Computed values

According to rev-vdW-DF2, h-boron nitride (-1.6% uniaxial strain along [11-20]) has a lattice parameter c of 6.541 Å, a mass density of 2.338 g/cc, an average nearest-neighbor distance ⟨dNN⟩ of 1.436 Å, a d_min(N–first shell) of 1.436 Å, a distance from nitrogen to the furthest atom in its first coordination sphere of 1.448 Å and an average transverse strain of 0.134 %. As measured, unstrained BN (hexagonal layered, AA' stacking, P63/mmc) has a = 2.507, c = 6.671 Å (300 K, synchrotron powder XRD). As measured, unstrained BN (hexagonal, P63/mmc) has a density of 2.25 g/cm³ (theoretical).
According to HSE06@PBE, Br₂Ca₂O in Cmmm has a calculated electronic band gap of 4.52 eV.
According to PET-OMat-S (machine-learned potential), SeSn₂Te in R-3m has an atomic volume of 30.2 Å³ per atom.
At the DFT-PBE level, CaO₆Sn₂Sr in P4/mmm shows a bulk elastic modulus of 145 GPa.
At the PET-OMat-S (machine-learned potential) level, N₂NbZr in P-6m2 shows a minimum optical phonon frequency ω_min at the Γ point (imaginary modes negative) of 160.2 cm⁻¹.
At the DFT-PBE level, HfMoN₂ in P-6 shows a DOS near EF (about ±0.4 eV) of 0.194 states/eV per atom.
At the PET-OMat-S (machine-learned potential) level, AlN₇Sc₄Y₂ in R3m shows a Hill shear modulus of 122.7 GPa, a Young's modulus (Voigt–Reuss–Hill average) of 300.9 GPa, an elastic stiffness coefficient c11 of 351.9 GPa, an elastic stiffness coefficient c12 of 112.2 GPa, an elastic stiffness coefficient c13 of 82.36 GPa and an elastic stiffness coefficient c33 of 390.5 GPa.
According to DFT (LDA), Al₂GaP₃ in P3m1 (-0.8% biaxial strain in the (0001) plane) (remark: without LO-TO splitting) has a maximum zone-center phonon frequency (no LO-TO splitting) of 451 cm⁻¹.